Computed values

[MGGAC] chalcopyrite AgInS2 [I-42d], +1.5% biaxial strain in the (001) plane: calculated bandgap = 1.29 eV [measured: unstrained AgInS2 (chalcopyrite, I-42d): band gap = 1.9 eV (direct, at unspecified low temperature, electroreflectance)]
[MS1] hcp Ar [P6_3/mmc]: me* = 0.62 m0 [measured: Ar (solid, Fm-3m): electron mass = 0.5 m_e (from Wannier series of Xe impurity, impurity exciton spectra)]
[TM] AuGaSTe [R3m] (remark: doubtful: it includes the strain energy of another functional's geometry): enthalpy of formation = -0.05 eV per atom
[DFT-r2SCAN] HfSn5N8 [R-3m]: calculated density = 7.921 g cm⁻³, mean distance to the closest neighbouring atom = 2.117 Å, a = 6.419 Å, cell length c = 15.58 Å, mean distance d_avg of the 6 nearest atoms from the Hf site = 2.179 Å
[BLYP] Zr2AgAuHg4 [Amm2]: calculated bandgap = 0.00 eV
[vdW-DF-cx] ZrWS4 [P2/m]: D(E) averaged from about 0.2 eV below to about 0.2 eV above EF = 0.514 states/eV per atom
[B3PW91] ZrPtO4 [I4_1md]: calculated bandgap = 3.01 eV
[DFT-HSE06] BaNb2O6 [Pmma], biaxial ε∥ = +1.2%, (001) plane: calculated lowest direct bandgap = 3.769 eV [measured: unstrained BaNb2O6 (C2221): band gap = 3.77 eV (powder, diffuse reflectance)]
[rVV10] FeRh4ZnPb2 [P4/mmm]: frequency of the lowest Γ-point optical mode (negative values denote imaginary frequencies) = 72.96 cm^-1
[DFT-r2SCAN] Tl2NbO3F [I4mm], -1% strain applied along the [100] axis: cell length c = 15.28 Å, calculated density = 7.992 g cm⁻³, mean distance to the closest neighbouring atom = 2.213 Å, largest Nb–ligand distance in the first coordination shell = 2.236 Å, average transverse strain = 0.357 %
[DFT-r2SCAN] PtI2Br [C2/c]: calculated bandgap = 0.35 eV
[HSE03] ordered PbSi0.6Ge0.4 [Cm]: calculated bandgap = 0.00 eV